DFT results

compound, symmetry, system, theory, remark, result, observed
La₂Po₂O₇, Fd3̄m, -, DFT-r2SCAN, -, mass density 7.65 g/cm³; energy relative to the most stable decomposition products -24 meV per atom; cohesive energy 5.23 eV/atom, -
BaIrSi, Cmce, -, DFT-PBEsol, -, E_f -0.70 eV/atom, -
La₆GeTe₇, R3, -, DFT-HSE06, -, calculated direct band gap 0.87 eV, -
ordered Sn₀.₅Ge₀.₅Te, P2₁/c, -, r2SCAN+rVV10, -, mass density 6.12 g/cm³; energy relative to the most stable decomposition products 39 meV per atom; cohesive energy 3.27 eV/atom, -
GdIn₁₃Se₂₁, R3, -, DFT-HSE06, -, calculated Eg 1.41 eV, -
Cu₃Ti₂Nb₂O₁₂ (100), Pn3̄, -, r2SCAN+U, -, VBM depth below vacuum 7.02 eV, -
reidite (zirconium orthosilicate), -, -, DFT-HSE06, -, calculated direct band gap 6.08 eV; calculated energy gap including spin-orbit interaction 5.97 eV, ZrSiO4 (phase not stated): band gap 6.5 eV (approximate)
MgCdAsCl, I2₁2₁2₁, -, r2SCAN+rVV10, -, average volume per atom 27.6 Å³/atom, -
SrRhSn4, Cmcm, (010) surface, DFT-r2SCAN, -, surface energy γ 0.46 J/m^2, -
Pd₃S₂ (112̄3), R32, -, RPBE, -, surface energy γ 0.39 J/m^2, -
KSi₂₅P₅, Imm2, -, r2SCAN+rVV10, -, net magnetization 0.00 Bohr magnetons per atom, -
Hf2Si3Se, Cmcm, -, DFT-r2SCAN, -, average surface energy of the equilibrium crystal shape 0.46 J/m^2; surface area fraction of the dominant form on the equilibrium crystal shape 79 %; Wulff shape flatness 7.15; elongation of the crystal's equilibrium form 1.08; sphericity Ψ of the equilibrium particle shape 0.51; energy of formation for a particle 5 nanometres in size -0.714 eV/atom, -
Mn₂Co₂CuSb₂, P4̄m2, -, DFT-r2SCAN, -, mass density 8.10 g/cm³; energy relative to the most stable decomposition products 79 meV per atom; cohesive energy 3.64 eV/atom; DOS at the Fermi level 0.36 per eV per atom, -
Zn₂₄S₂₃, Pm, spin-restricted, DFT-r2SCAN, -, E_f -0.93 eV/atom, -
ErNi₂Al, P6₃/mmc, -, DFT-r2SCAN, 4f moments left out, net magnetization 0.00 Bohr magnetons per atom, -
γ′-vanadium(V) oxide, -, "element: O, u: V 0", r2SCAN+U with 0 eV on V, -, energy to create one oxygen vacancy on a crystal facet 1.86 eV, -
Pd₃SiTe₅ (0001), P31m, -, RPBE, -, H adsorption energy (RPBE) -0.20 eV, -
MoTc2B, Cmcm, (011) surface, DFT-r2SCAN, -, surface energy γ 3.28 J/m^2, -
K₂BaGa₄Si₈Te₂₄, P422, -, r2SCAN+rVV10, -, average surface energy of the equilibrium crystal shape 0.27 J/m^2; surface area fraction of the dominant form on the equilibrium crystal shape 37 %; Wulff shape flatness 1; elongation of the crystal's equilibrium form 2.57; sphericity Ψ of the equilibrium particle shape 0.84; energy of formation for a particle 5 nanometres in size -0.281 eV/atom, -
Ag₂ZrCl₆, P4₂/mnm, face: (0 0 1), r2SCAN+rVV10, -, average surface energy of the equilibrium crystal shape 0.19 J/m^2; surface area fraction of the dominant form on the equilibrium crystal shape 93 %; Wulff shape flatness 1; elongation of the crystal's equilibrium form 1.29; sphericity Ψ of the equilibrium particle shape 0.87; energy of formation for a particle 5 nanometres in size -1.454 eV/atom, -
Ra₃SnO, Imma, -, DFT-HSE06, -, mass density 7.52 g/cm³; energy relative to the most stable decomposition products -34 meV per atom, -
zinc diiodide (ZnI₂), P1, Te-for-I substitution, "the study of a defect (r2SCAN+rVV10, against HSE06's band edges, with one trapped carrier's self-interaction removed)", -, mid-gap defect formation energy in the most favourable chemical-potential limit 0.28 eV, -
CsMg₄Sb₂O₆F₇, P312, -, "a hybrid's calculation of manganese's light (HSE06 ΔSCF on r2SCAN+U's structure, scaled to measurement)", -, luminescence energy of divalent manganese 2.03 eV, -
Sr₇Sc₁₆TeSe₃₂, P1̄, -, HSEsol, -, calculated Eg 1.54 eV, -